trigonal NiTi (space group P31m), under uniaxial strain of -1% in the [0001] direction by PET-OMat-S (machine-learned potential) -> average volume per atom 13.5 Å^3/atom [measured: unstrained NiTi (P21/m): volume 13.68 Å³/atom (diffraction)]
trigonal Ba3Sc2HfO9 (space group P-3m1) by SevenNet-0 (machine-learned potential) -> average volume per atom 15.0 Å^3/atom
hexagonal ScGa3C3 (space group P63/mmc) by hybrid DFT (HSE06) -> average volume per atom 12.0 Å^3/atom
orthorhombic TiWAs2 (space group Pmc21) by DFT-PBEsol -> average volume per atom 16.2 Å^3/atom
Cs2Na2Mg4Sb3As (space group I4mm) by hybrid DFT (HSE06) -> average volume per atom 33.3 Å^3/atom
cubic NiAl (space group P213) by DFT-PBEsol -> average volume per atom 12.0 Å^3/atom [measured: NiAl (Pm-3m): volume 11.96 Å³/atom (diffraction)]
HgInAsSe (space group R3m) by DFT (r2SCAN) -> average volume per atom 29.1 Å^3/atom
rhombohedral KTaO2 (space group R3m) by DFT (LDA) -> average volume per atom 12.0 Å^3/atom
CuRuTa2 (space group P4/mmm) by DFT (r2SCAN) -> average volume per atom 15.3 Å^3/atom
orthorhombic HfZr5GaSb2 (space group Amm2), under biaxial strain of -3% in the (001) plane by DFT-PBEsol -> average volume per atom 20.5 Å^3/atom
tetragonal Ni5CdP (space group P4/mmm) by DFT-PBEsol -> average volume per atom 12.0 Å^3/atom
tetragonal Mg6GaAl (space group P4/mmm) by DFT (LDA) -> average volume per atom 19.8 Å^3/atom